First-principles data

Calculations on rutile SnO2 in P42/mnm (+3% biaxial strain in the (100) plane) with PET-OMAD-S+D3(BJ) (machine-learned potential) yield an atomic volume of 12.2 A^3/atom. Measurements on unstrained SnO2 (P42/mnm) find a volume of 11.91 Å³/atom (diffraction).
With HSEsol, we obtain for ZnCdSe2 in P4/mmm (remark: without LO-TO splitting) a highest Γ-point phonon frequency of 182 cm⁻¹.
Calculations on In3GaS3Se3 in R3 (-2% biaxial strain in the (0001) plane) with DFT-r2SCAN (remark: without LO-TO splitting) yield a highest Γ-point phonon frequency of 300 cm⁻¹.
With DFT-r2SCAN, we obtain for K2HfCl2I4 in C2/m (+2.4% uniaxial strain along [001], other dimensions held) a mean distance to the closest neighbouring atom of 2.818 Å, a shortest Cl nearest-neighbour distance of 2.426 Å and a d_max from Cl to its first coordination shell of 2.426 Å.
Calculations on Au6ZnCu2 in P-1 with DFT-HSE06 yield an atomic volume of 16.0 A^3/atom.
With DFT-PBEsol, we obtain for MgIrCuGa in F-43m a formation enthalpy of -0.28 eV per atom.
With SevenNet-l3i5 (machine-learned potential), we obtain for TiRuGe in P-6m2 a formation enthalpy of -0.57 eV per atom.
Calculations on BiInSb2Te6 in Imm2 with DFT-r2SCAN yield a lowest optical phonon frequency at Γ (imaginary shown as negative) of 23.17 cm⁻¹.